First-principles data

formula & symmetry & system & theory & result & expt. \\
\hline
Ni$_4$Si(231) slab & I4/m & spin-restricted & r²SCAN & workfunction 4.96 eV & - \\
α-Y$_2$Si$_2$O$_7$ & - & - & r²SCAN & shear modulus G 52 GPa; Young's modulus 134 GPa & Y2Si2O7 (C2/m): shear modulus 65 GPa; Y2Si2O7 (beta (type C), C2/m): Young's modulus 188 GPa (ceramic, 300 K, nanoindentation) \\
HgZn$_2$Te$_3$ & Cc & - & AMSET without the carriers' screening of phonons (r²SCAN's bands fitted to HSE06's, with spin-orbit coupling) & relative contribution of polar optical phonons to hole scattering in the pure crystal at 300 K 96 %; ratio of the maximum p-type power factor along the best axis to the worst-axis power factor at the same carrier concentration (AMSET, 300 K) 1.0; (S²σ)_max for hole doping along the highest-PF axis (AMSET, T = 300 K) 8.2 μW/(cm K²); AMSET electrical conductivity at 300 K for a hole concentration of 10¹⁹ cm⁻³ 84 S/cm; hole drift mobility μ computed using AMSET at a carrier density of 10¹⁹ cm⁻³ and 300 K 52 cm²/Vs & - \\
HgNb$_6$Te$_8$ & P$\bar{3}$ & - & r²SCAN+rVV10 & ω$_p$,mid/ω$_p$,max (principal values) 0.18; fraction of incident solar radiation absorbed by a flat surface 55 %; visible light transmittance of a film 10 nm thick 28 %; −ε$_1$/ε$_2$ at 633 nm 0.00; reflectance at 633 nm 50 %; reflectivity difference ΔR between polarisations at λ = 633 nm 2 points & - \\
Ti$_4$GeN$_3$ & P6$_3$/mmc & - & r²SCAN & bandwidth of hyperbolic dispersion 0.00 eV; C* value in CIELAB colour space 13; lightness L* 87; redness (a*) -5; b* (yellowness/blueness) 12; smallest principal value of ħω_p 4.04 eV & - \\
monoclinic As$_2$Se$_3$ & P2$_1$/c & - & r²SCAN+rVV10 & enthalpy of formation -0.14 eV atom⁻¹ & formation enthalpy -85.9 kJ/mol (at 298 K, by fluorine combustion calorimetry) \\
ordered Cd$_{0.8}$Zn$_{0.2}$O & R3m & - & r²SCAN & density ρ 6.44 g/cm³; decomposition energy ΔE$_d$ (compound minus competing phases) 110 meV/atom; cohesive energy 3.22 eV atom⁻¹ & - \\
CTGS (Ca$_3$Ga$_3$TaSi$_2$O$_{14}$) & - & - & r²SCAN & density ρ 4.63 g/cm³; decomposition energy ΔE$_d$ (compound minus competing phases) 4 meV/atom; cohesive energy 6.03 eV atom⁻¹ & density 4.63 g/cm³ (langasite type, single crystal, 298 K) \\
CaB$_2$C$_6$(010) slab & Fmm2 & - & r²SCAN & surface energy γ 0.99 J/m^2 & - \\
ZnGaSnSb$_3$ & C222$_1$ & - & r²SCAN+rVV10 & enthalpy of formation -0.12 eV atom⁻¹ & - \\
Na$_2$AuSb & Cmcm & temperature: 600, bands: hse06, carriers: holes, doping: 19 & strained cells' levels (r²SCAN, without spin-orbit coupling) & hole deformation potential 2.6 eV & - \\
Y$_4$SbSe$_3$ & R$\bar{3}$m & - & r²SCAN & volume 25.3 Å3/atom & - \\